First-principles data

| compound | space group | case | functional | remark | result | lab value |
|---|---|---|---|---|---|---|
| cubic TiGa3N4 | Pm-3m | - | PBE | - | ν_H 0.281; longitudinal sound velocity v_l (polycrystalline) 7.255 km s⁻¹; speed of sound (shear waves, polycrystal) 4.007 km s⁻¹; Θ_D (elastic) 617.8 K | - |
| pyrochlore Sb2Mn2O7 | - | - | PBEsol | not the ground state | ν_H 0.304; longitudinal sound velocity v_l (polycrystalline) 7.024 km s⁻¹; speed of sound (shear waves, polycrystal) 3.725 km s⁻¹; Θ_D (elastic) 554.2 K | - |
| B1 SrO | - | - | PBE | - | ν_H 0.225; longitudinal sound velocity v_l (polycrystalline) 5.707 km s⁻¹; speed of sound (shear waves, polycrystal) 3.399 km s⁻¹; Θ_D (elastic) 430.1 K | Poisson's ratio 0.235 (isotropic average of measured elastic constants), longitudinal speed of sound 5.771 km/s (rock salt, single crystal, 298 K, Hill average from single-crystal constants, ultrasonic pulse), transverse speed of sound 3.43 km/s (rock salt, single crystal, 300 K, Hill average from single-crystal constants, ultrasonic pulse), Debye temperature 446 K (rock salt, calorimetric, from very high temperature heat capacity) |
| diamond-cubic Ge | - | - | r²SCAN | - | ν_H 0.199; H_V (empirical estimate) 8.324 GPa; longitudinal sound velocity v_l (polycrystalline) 5.279 km s⁻¹; speed of sound (shear waves, polycrystal) 3.236 km s⁻¹; Θ_D (elastic) 374.4 K | Poisson's ratio 0.278 (cubic), Knoop hardness 780 kgf/mm² (diamond, 300 K), longitudinal speed of sound 5.41 km/s, transverse speed of sound 3.1 km/s (293 K), Debye temperature 374 K (pure) |
| cubic LuIn3 | Pm-3m | - | PBEsol | - | ν_H 0.303; longitudinal sound velocity v_l (polycrystalline) 3.305 km s⁻¹; speed of sound (shear waves, polycrystal) 1.756 km s⁻¹; Θ_D (elastic) 204.9 K | Debye temperature 151 K (AuCu3 type, single crystal, Bloch-Grüneisen fit to resistivity) |
| zinc-blende CdSe | - | - | LDA | - | ν_H 0.372; longitudinal sound velocity v_l (polycrystalline) 3.705 km s⁻¹; speed of sound (shear waves, polycrystal) 1.673 km s⁻¹; Θ_D (elastic) 186.5 K | CdSe (P63mc): Poisson's ratio 0.37, longitudinal speed of sound 3.57 km/s (single crystal, low temperature, resonant Brillouin scattering), transverse speed of sound 1.54 km/s (300 K), Debye temperature 180 K |
| AlN | F-43m | - | rev-vdW-DF2 | - | ν_H 0.246; H_V (empirical estimate) 18.23 GPa; longitudinal sound velocity v_l (polycrystalline) 10.58 km s⁻¹; speed of sound (shear waves, polycrystal) 6.139 km s⁻¹; Θ_D (elastic) 922.5 K | AlN (P63mc): Poisson's ratio 0.25 (ceramic, 298 K), longitudinal speed of sound 10.92 km/s (single crystal, average of measured single-crystal elastic constants), transverse speed of sound 6.396 km/s (single crystal, average of measured single-crystal elastic constants), Debye temperature 970 K (300 K); AlN (hexagonal, P63mc): Vickers hardness 1200 kgf/mm² |
| rock-salt PbTe | - | - | rev-vdW-DF2 | - | ν_H 0.246; longitudinal sound velocity v_l (polycrystalline) 3.061 km s⁻¹; speed of sound (shear waves, polycrystal) 1.776 km s⁻¹; Θ_D (elastic) 180.1 K | Poisson's ratio 0.28 (300 K, from measured sound speeds, ultrasonic pulse-echo), longitudinal speed of sound 2910 m/s (rock-salt, ultrasonic), transverse speed of sound 1600 m/s (NaCl type), Debye temperature 125 K (cubic, single crystal) |
| double perovskite Cs2NaScCl6 | - | - | PBEsol | - | ν_H 0.262; longitudinal sound velocity v_l (polycrystalline) 3.526 km s⁻¹; speed of sound (shear waves, polycrystal) 2.003 km s⁻¹; Θ_D (elastic) 217.8 K | - |
| cubic BaCaNb2O6 | Fm-3m | - | PBEsol | - | ν_H 0.305; longitudinal sound velocity v_l (polycrystalline) 7.230 km s⁻¹; speed of sound (shear waves, polycrystal) 3.829 km s⁻¹; Θ_D (elastic) 540.1 K | - |
| cubic Ca2Ge | Fm-3m | - | LDA | - | ν_H 0.234; longitudinal sound velocity v_l (polycrystalline) 5.089 km s⁻¹; speed of sound (shear waves, polycrystal) 3.001 km s⁻¹; Θ_D (elastic) 320.2 K | - |
| cubic Al4As3P | P-43m | - | r2SCAN+D3(BJ) | - | ν_H 0.261; H_V (empirical estimate) 7.108 GPa; longitudinal sound velocity v_l (polycrystalline) 6.501 km s⁻¹; speed of sound (shear waves, polycrystal) 3.700 km s⁻¹; Θ_D (elastic) 437.3 K | - |
| cubic YTiO3 | Pm-3m | - | PBE | - | ν_H 0.358; longitudinal sound velocity v_l (polycrystalline) 7.141 km s⁻¹; speed of sound (shear waves, polycrystal) 3.357 km s⁻¹; Θ_D (elastic) 494.9 K | - |
| half-Heusler YPtSb | - | - | PBEsol | - | ν_H 0.293; longitudinal sound velocity v_l (polycrystalline) 4.329 km s⁻¹; speed of sound (shear waves, polycrystal) 2.344 km s⁻¹; Θ_D (elastic) 273.1 K | longitudinal speed of sound 4.409 km/s (polycrystal, 92.4% dense, ultrasonic pulse echo), transverse speed of sound 2.512 km/s (polycrystal, 92.4% dense, ultrasonic pulse echo), Debye temperature 283 K (polycrystal, 92.4% dense, from elastic constants, from ultrasonic pulse-echo speeds of sound) |
| SrTiO3 | Pm-3m | on the lattice of SrHfO3 | PBE | - | ν_H 0.174; longitudinal sound velocity v_l (polycrystalline) 6.376 km s⁻¹; speed of sound (shear waves, polycrystal) 4.005 km s⁻¹; Θ_D (elastic) 542.4 K | SrTiO3 (Pm-3m): Debye temperature 515 K (from heat capacity below 9 K, on a single crystal); unstrained SrTiO3 (Pm-3m): Poisson's ratio 0.232 (bulk); unstrained SrTiO3 (perovskite structure, Pm-3m): longitudinal speed of sound 8.03 km/s (polycrystal); unstrained SrTiO3 (perovskite, Pm-3m): transverse speed of sound 4.778 km/s (298 K, Hill average of single-crystal elastic constants, ultrasonic pulse) |
| zinc-blende GeC | F-43m | - | r²SCAN | - | ν_H 0.166; H_V (empirical estimate) 24.34 GPa; longitudinal sound velocity v_l (polycrystalline) 8.271 km s⁻¹; speed of sound (shear waves, polycrystal) 5.234 km s⁻¹; Θ_D (elastic) 750.0 K | - |
| rock-salt HfC | Fm-3m | - | LDA | - | ν_H 0.204; longitudinal sound velocity v_l (polycrystalline) 6.346 km s⁻¹; speed of sound (shear waves, polycrystal) 3.869 km s⁻¹; Θ_D (elastic) 555.8 K | Poisson's ratio 0.18 (298 K), Debye temperature 552 K (NaCl type, from elastic constants) |
| rock-salt PbSe | - | - | r²SCAN | - | ν_H 0.261; longitudinal sound velocity v_l (polycrystalline) 3.409 km s⁻¹; speed of sound (shear waves, polycrystal) 1.938 km s⁻¹; Θ_D (elastic) 208.2 K | Poisson's ratio 0.291 (isotropic average of measured elastic constants), longitudinal speed of sound 3200 m/s (300 K, ultrasonic pulse-echo), transverse speed of sound 1750 m/s (300 K, ultrasonic pulse-echo), Debye temperature 138 K (200 K, calorimetric) |
| cubic Li3NbS4 | P-43m | - | BLYP | - | ν_H 0.244; longitudinal sound velocity v_l (polycrystalline) 3.335 km s⁻¹; speed of sound (shear waves, polycrystal) 1.940 km s⁻¹; Θ_D (elastic) 204.7 K | - |
| cubic TiO | Pm-3m | - | AM05 | - | ν_H 0.381; longitudinal sound velocity v_l (polycrystalline) 7.911 km s⁻¹; speed of sound (shear waves, polycrystal) 3.473 km s⁻¹; Θ_D (elastic) 525.0 K | TiO (phase not stated): Debye temperature 436 K (calorimetric, from heat capacity near 40 K, apparently counted per formula unit rather than per atom) |
| cubic ScLaO3 | - | constrained to the ScInO3 lattice | r²SCAN | - | ν_H 0.270; longitudinal sound velocity v_l (polycrystalline) 7.465 km s⁻¹; speed of sound (shear waves, polycrystal) 4.190 km s⁻¹; Θ_D (elastic) 590.3 K | - |
| MgCu2-type SrAl2 | Fd-3m | - | PBEsol | - | ν_H 0.193; longitudinal sound velocity v_l (polycrystalline) 5.540 km s⁻¹; speed of sound (shear waves, polycrystal) 3.418 km s⁻¹; Θ_D (elastic) 395.0 K | - |
| cubic YP | Fm-3m | - | PBE | - | ν_H 0.218; longitudinal sound velocity v_l (polycrystalline) 6.144 km s⁻¹; speed of sound (shear waves, polycrystal) 3.688 km s⁻¹; Θ_D (elastic) 428.3 K | - |
| cubic KMnH3 | Pm-3m | - | PBEsol | - | ν_H 0.191; longitudinal sound velocity v_l (polycrystalline) 5.906 km s⁻¹; speed of sound (shear waves, polycrystal) 3.649 km s⁻¹; Θ_D (elastic) 538.9 K | - |
| CsPbCl3 | Pm-3m | on the lattice of CsPbBr3 | RPBE | - | ν_H 0.222; longitudinal sound velocity v_l (polycrystalline) 2.344 km s⁻¹; speed of sound (shear waves, polycrystal) 1.401 km s⁻¹; Θ_D (elastic) 128.4 K | unstrained CsPbCl3 (cubic perovskite, Pm-3m): Poisson's ratio 0.373 (323 K, Hill average of single-crystal constants, pulse ultrasonic elastic constants), longitudinal speed of sound 2.594 km/s (single crystal, 323 K, isotropic Hill average from single-crystal elastic constants, ultrasonic pulse), transverse speed of sound 1.166 km/s (single crystal, 323 K, isotropic Hill average from single-crystal elastic constants, ultrasonic pulse), Debye temperature 119 K (323 K, from elastic constants, from Hill average velocities, pulse ultrasonic elastic constants) |
| C | Fd-3m | - | PBE | - | ν_H 0.071; H_V (empirical estimate) 78.46 GPa; longitudinal sound velocity v_l (polycrystalline) 17.93 km s⁻¹; speed of sound (shear waves, polycrystal) 12.18 km s⁻¹; Θ_D (elastic) 2214 K | Poisson's ratio 0.07 (diamond, 298 K), Knoop hardness 7000 kgf/mm² (diamond, 298 K), longitudinal speed of sound 18.15 km/s (295 K, Voigt-Reuss-Hill average of measured elastic constants), transverse speed of sound 12.304 km/s (cubic, 0 K), Debye temperature 2230 K (diamond, low-temperature value) |
| cubic BAs | F-43m | - | GFN1-xTB (tight binding) | - | ν_H 0.179; H_V (empirical estimate) 19.48 GPa; longitudinal sound velocity v_l (polycrystalline) 7.779 km s⁻¹; speed of sound (shear waves, polycrystal) 4.865 km s⁻¹; Θ_D (elastic) 677.6 K | Poisson's ratio 0.22 (cubic), microindentation hardness 19 GPa, Debye temperature 800 K (zincblende) |
| cubic K2TaBiO6 | Fm-3m | - | r²SCAN | - | ν_H 0.225; longitudinal sound velocity v_l (polycrystalline) 6.633 km s⁻¹; speed of sound (shear waves, polycrystal) 3.954 km s⁻¹; Θ_D (elastic) 547.3 K | - |
| cubic Hf2SiN4 | Fd-3m | constrained to the Ge2SiN4 lattice | PBEsol | - | ν_H 0.379; longitudinal sound velocity v_l (polycrystalline) 7.976 km s⁻¹; speed of sound (shear waves, polycrystal) 3.523 km s⁻¹; Θ_D (elastic) 561.1 K | - |
| GaAs | F-43m | on the lattice of GaP | PBE | - | ν_H 0.318; longitudinal sound velocity v_l (polycrystalline) 5.376 km s⁻¹; speed of sound (shear waves, polycrystal) 2.778 km s⁻¹; Θ_D (elastic) 336.5 K | unstrained GaAs (F-43m): Poisson's ratio 0.25, longitudinal speed of sound 5.24 km/s, transverse speed of sound 3.35 km/s (single crystal, 300 K, piezoelectrically active shear mode), Debye temperature 362 K (273.2 K, calorimetric) |
| cubic GeZrO3 | Pm-3m | constrained to the SnZrO3 lattice | RPBE | - | ν_H 0.304; longitudinal sound velocity v_l (polycrystalline) 6.416 km s⁻¹; speed of sound (shear waves, polycrystal) 3.403 km s⁻¹; Θ_D (elastic) 461.0 K | - |
| cubic SrHfO3 | - | - | LDA | - | ν_H 0.256; longitudinal sound velocity v_l (polycrystalline) 6.572 km s⁻¹; speed of sound (shear waves, polycrystal) 3.762 km s⁻¹; Θ_D (elastic) 522.6 K | SrHfO3 (orthorhombic perovskite, Pnma): longitudinal speed of sound 6118 m/s (ceramic, 298 K, 91% dense, ultrasonic pulse-echo), transverse speed of sound 3531 m/s (ceramic, 298 K, 91% dense, ultrasonic pulse-echo), Debye temperature 490 K (ceramic, from elastic constants, 91% dense, ultrasonic pulse-echo) |